Computed values

- V2CrB2 [P4/mbm, no. 127]: r2SCAN resistivity times mean free path along worst axis 21.4 ×10⁻¹⁶ Ω m², spin polarisation of current -33 %
- C4H8CoO7 [P-1, no. 2]: r2SCAN+U+rVV10 electron mass (at 16° from the normal to the ab plane) 1.9 m_e, electron mass (at 6° from a) 7.1 m_e
- PrTl [Pm-3m, no. 221]: r2SCAN reflectance (450 nm) 60 %, reflectance (550 nm) 62 %, reflectance (633 nm) 61 %, reflectance (650 nm) 61 %
- RbLaTiSe4 [P2_1/m, no. 11]: r2SCAN+rVV10 mean Bader basin volume (Rb) 29.0 Å³, mean Bader basin volume (La) 22.4 Å³, mean Bader basin volume (Ti) 10.7 Å³, mean Bader basin volume (Se) 38.5 Å³
- La3AgSn [C2/m, no. 12]: r2SCAN states at the Fermi level 0.83 per eV per atom
- BaCu2P4 [Fddd, no. 70]: r2SCAN interband ε2 (3 eV) 13, interband ε2 (5 eV) 8.8
- Mg3Pd [Pnma, no. 62]: r2SCAN volume 19.9 Å³/atom; vs measured: Mg3Pd (P63cm): volume 19.39 Å³/atom (293 K, diffraction)
- Sr4ZnIn3 [P4/mmm]: r2SCAN interband ε2 (0.5 eV) 56, interband ε2 (0.75 eV) 20, interband ε2 (1 eV) 17, interband ε2 (1.25 eV) 15, interband ε2 (1.5 eV) 15, interband ε2 (2 eV) 11
- Ga3Bi [P6_3/mmc, no. 194]: r2SCAN plasma frequency 7.23 eV, rms Fermi velocity 10.8 ×10⁵ m/s, resistivity times mean free path 10.7 ×10⁻¹⁶ Ω m², lowest plasma frequency 6.58 eV, highest plasma frequency 8.37 eV, resistivity times mean free path along best axis 8.54 ×10⁻¹⁶ Ω m²
- Ta2NiPt [P4mm, no. 99]: r2SCAN elastic constant (C11) 309 GPa, elastic constant (C12) 212 GPa, elastic constant (C13) 191 GPa, elastic constant (C33) 352 GPa, elastic constant (C44) 117 GPa, elastic constant (C66) 136 GPa
- PtAgAu2 [Cmmm]: r2SCAN energy of formation -0.05 eV/atom
- RuRhSi2 [Cm]: r2SCAN resistivity times mean free path along worst axis 31.4 ×10⁻¹⁶ Ω m²
- Sr2Sc4As3O2 [I4/mmm, no. 139]: r2SCAN interband ε2 (0.5 eV) 15, interband ε2 (0.75 eV) 17, interband ε2 (1 eV) 7.5, interband ε2 (1.25 eV) 10, interband ε2 (1.5 eV) 9.6, interband ε2 (2 eV) 2.5
- Co4Ga3Sn [R-3m]: r2SCAN states at Fermi level with spin-orbit coupling 0.28 per eV per atom
- C9H10N3O9Sm [P-1, no. 2]: r2SCAN+rVV10 mean Bader basin volume (Sm) 14.7 Å³, mean Bader basin volume (C) 8.9 Å³, mean Bader basin volume (O) 16.7 Å³, mean Bader basin volume (N) 13.5 Å³, mean Bader basin volume (H) 3.3 Å³
- Ni2Pt9Au [P4/mmm, no. 123]: r2SCAN net moment 0.00 μB/atom